Calculated properties

According to PBEsol, the (1 1 1) surface of NiSi2 (space group Fm-3m) (6.2 Å thick) has a DOS within ~0.2 eV of E_F of 0.431 states/eV per atom.

At the PBE+D3(BJ) level, a 2D sheet of SnGeSe4 (space group P2/m) (4L) (remark: doubtful: the gap is so narrow that the bands may be crossed or inverted) shows a computed direct gap E_g,dir of 0.243 eV.

At the PET-OMat-S (machine-learned potential) level, Mo6AlPt (space group Pm-3) shows a polycrystalline transverse sound velocity of 2.886 km s⁻¹ and a Debye characteristic temperature from elastic data of 385.8 K.

According to PBE0@PBE, a 2D sheet of rhombohedral BiI3 (3L) has a computed band gap of 3.76 eV. In the lab, BiI3 (6-layer polytype, R-3) shows a band gap of 2.8 eV (film, 1 layer, scanning tunnelling spectroscopy).

According to PBE, a Ga-on-Si substitution (Ga_Si) in thortveitite (Sc2Si2O7) (sublattice concentration 1/6) has a total magnetization of the cell of 1 μB and a maximum site-projected spin moment of 0.306 μB.

According to PBE, Te (space group Pm-3m) has a bulk modulus B of 50 GPa. In experiments on Te (P3221), the bulk modulus is 19 GPa.

At the PBE+D3(BJ) level, BiSbCl8 (space group Immm) (remark: doubtful: the cells may differ in a second way, such as a distortion that only some of them made, so their differences needn't come from the stated change) shows a DOS within ~0.4 eV of E_F of 0.274 states/eV per atom.

At the r2SCAN+rVV10 level, BiScSTe2 (space group R3m) (remark: doubtful) shows a m_e* of 0.77 m₀.

According to PBE, a neutral Si antisite on the Ge site (Si_Ge) in Sn2GeSi (space group R3m) (periodic cell with 28 atoms) (remark: doubtful) has a DOS within ~0.4 eV of E_F of 0.201 states/eV per atom.

According to PBEsol, the (11-20) surface of Pb3Sn2SSe4 (space group R3m) (8.5 Å film) has a γ_surf of 0.33 J/m².

According to r2SCANh, a N-on-O substitution (N_O) in MgZnO2 (space group R-3m) (sublattice concentration 1/14) has a computed width of the largest electronic gap close to E_F of 2.759 eV, a computed energy of the lowest unoccupied state relative to the highest occupied state of 0.000 eV, a total magnetization of the cell of 1 μB and a maximum site-projected spin moment of 0.404 μB. As measured, Mg0.5Zn0.5O (alloy) has a band gap of 4.5 eV (film, metastable solid solution).

According to PBEsol, Pd2Se2TeS (space group P2_1) has a hole eff. mass (directional harmonic avg.) of 0.817 m₀.